Calculations on ordered BaZr₀.₅Ti₀.₅O₃ [P4/mmm] (+3.6% shear, axes [100] and [001]) with DFT (PBEsol) yield a strain energy of 5.591 meV per atom and a shearing stress of 3.644 GPa.
With vdW-DF-C09, we obtain for PdAuSn8 [C222] a formation energy per atom of -0.21 eV per atom.
With DFT (PBE), we obtain for Ba2SnMnO6 [P4/mmm] (remark: not the ground state) a density of 6.765 g/cm3, a ⟨dNN⟩ of 2.156 Å, a lattice parameter along the a axis of 5.717 Å, a c of 4.088 Å and an average Sn-site bond length (6 nearest neighbors) of 2.082 Å.
Calculations on CdCaGe [P6̄2m] (lattice fixed to that of CaCdSn) with DFT (PBEsol) yield a ⟨dNN⟩ of 2.973 Å and an average Ge-site bond length (9 nearest neighbors) of 3.094 Å.
Calculations on monoclinic WZnO₄ (-1% axial strain in the [010] direction) with DFT (PBE) yield a cell volume per atom of 11.4 A^3/atom. As measured, unstrained WZnO4 (P2/c) has a volume of 11.03 Å³/atom (diffraction).
Calculations on Cr2AlNbTe6 [R3] with PET-OMat-S (machine-learned potential) yield a frequency of the lowest Γ-point optical mode (negative values denote imaginary frequencies) of 38.83 cm⁻¹.
With DFT (PBE), we obtain for SrCu₂O₂ [I4₁/amd] (remark: doubtful) a directionally averaged hole effective mass (harmonic mean) of 0.789 m₀.
Calculations on ZrHfCN [P3m1] with WC yield a density of states N(E) averaged over approximately EF ± 0.2 eV of 0.322 states/eV per atom and a ⟨vF⟩ of 5.035 10⁵ m/s.
Calculations on D022 TaNi3 [I4/mmm] with r2SCAN meta-GGA yield a density of states N(E) averaged over approximately EF ± 0.2 eV of 0.356 states/eV per atom and a ⟨vF⟩ of 4.609 10⁵ m/s.
With DFT (PBEsol), we obtain for α-CsSO₂F a lattice parameter along the a axis of 8.865 Å, a b of 6.319 Å, a c of 7.835 Å, a density of 3.268 g/cm3, a ⟨dNN⟩ of 1.857 Å and a shortest F–neighbor distance in the first coordination shell of 1.754 Å. Experiment gives it a = 7.91, b = 6.661, c = 7.989 Å (powder, on the paper's own axes).
With rev-vdW-DF2, we obtain for TiCl₄ [P2/c] (remark: doubtful) a directionally averaged hole effective mass (harmonic mean) of 2.133 m₀.
Calculations on TaSbO₅ [I4mm] with DFT (PBE) (remark: without LO-TO splitting) yield a top zone-centre optical mode of 944 cm⁻¹.
With PET-OMat-S (machine-learned potential), we obtain for Si2CGe [R3m] (+4.5% biaxial strain in the (0001) plane) a strain energy of 39.80 meV per atom and an avg. in-plane stress (+ = tension) of 8.304 GPa.
Calculations on wurtzite InP [P63mc] with GFN1-xTB (tight binding) yield a cell volume per atom of 26.7 A^3/atom. Experimentally, InP (F-43m) has a volume of 25.27 Å³/atom (diffraction).
Calculations on AlVO3 [R3c] with DFT-LDA yield a cell volume per atom of 9.0 A^3/atom.
With optB88-vdW, we obtain for ordered NiZnSb₀.₅As₀.₅ [P4mm] (-1% axial strain in the [001] direction) a cell volume per atom of 15.3 A^3/atom.
With DFT (PBE), we obtain for CaRbBr₂I [Pmma] (-1.2% axial strain in the [001] direction) a theoretical E_gap of 3.57 eV.
Calculations on TiWSe₂Te₂ [P3m1] with vdW-DF2 yield a density of states N(E) averaged over approximately EF ± 0.2 eV of 0.308 states/eV per atom.
With DFT (PBEsol), we obtain for pseudobrookite-type Ti₂MgO₅ ((100) biaxial strain, ε = +1%) (remark: doubtful) a conduction-band effective mass of 1.83 m₀.
With GW (G₀W₀@LDA), we obtain for ZnO [F-43m] a theoretical Eg^dir of 2.221 eV. When it is measured, the band gap is 3.27 eV (zinc blende).
With DFT (PBE), we obtain for ScGaO₃ [R3c] a theoretical Eg^dir of 3.677 eV.
With optB88-vdW, we obtain for Pb₂Al₂Ca [P3̄m1] a density of states N(E) averaged over approximately EF ± 0.2 eV of 0.182 states/eV per atom.
With MACE-MPA-0 (machine-learned potential), we obtain for Hf₂In₂O₇ [C2/m] a formation energy per atom of -2.68 eV per atom.
Calculations on PaCl₄ [I4₁/amd] with DFT-LDA yield a total magnetic moment per atom of 0.20 μ_B/atom.
With DFT (PBE), we obtain for Ti₃NiCu₂S₈ [R3̄m] ((0001) biaxial strain, ε = -0.8%) a (0001) out-of-plane strain of 0.663 %.
With optB88-vdW, we obtain for PtPdTe4 [C2/m] (+1.6% biaxial strain in the (001) plane) a density of states N(E) averaged over approximately EF ± 0.2 eV of 0.456 states/eV per atom.
With PBE+D3(BJ), we obtain for AlBi₂Pd₃Cl₂ [I4̄m2] (at 2 GPa) a lattice parameter along the a axis of 3.591 Å, a c of 25.96 Å, a density of 8.284 g/cm3, a ⟨dNN⟩ of 2.683 Å, a shortest Cl–neighbor distance in the first coordination shell of 2.756 Å and a maximum first-shell bond length around chlorine of 2.756 Å.
Calculations on W₂HfTaN₄ [Pmm2] (Pmm2 atomic arrangement with 67% mixed pairs) with DFT (PBEsol) yield a cell volume per atom of 10.5 A^3/atom.
Calculations on W2MoO9 [Cmmm] (+2.25% shear strain between [010] and [100]) with DFT (PBEsol) (remark: doubtful: the gap is so narrow that the bands may be inverted) yield a conduction-band effective mass of 0.22 m₀.
Calculations on Al₃Nb₂Ti₃ [P6₃/mcm] ((101̄0) biaxial strain, ε = +1.5%) with DFT (PBEsol) yield a cell volume per atom of 17.2 A^3/atom.
Calculations on GaMo₂ [P6₃/mmc] with revPBE yield a cell volume per atom of 15.6 A^3/atom.
With TPSS, we obtain for fcc Ti a N(EF) of 1.643 states/eV per atom, a ⟨vF⟩ of 3.542 10⁵ m/s, a Hill-averaged shear modulus GH of 40.97 GPa, a Hill-averaged Young's modulus of 109.7 GPa, a second-order elastic constant C11 of 141.3 GPa and a second-order elastic constant C12 of 98.60 GPa. In the lab, Ti (P63/mmc) shows a Young's modulus of 103 GPa (298 K, wire). In the lab, Ti (α, P63/mmc) shows a shear modulus of 45.6 GPa.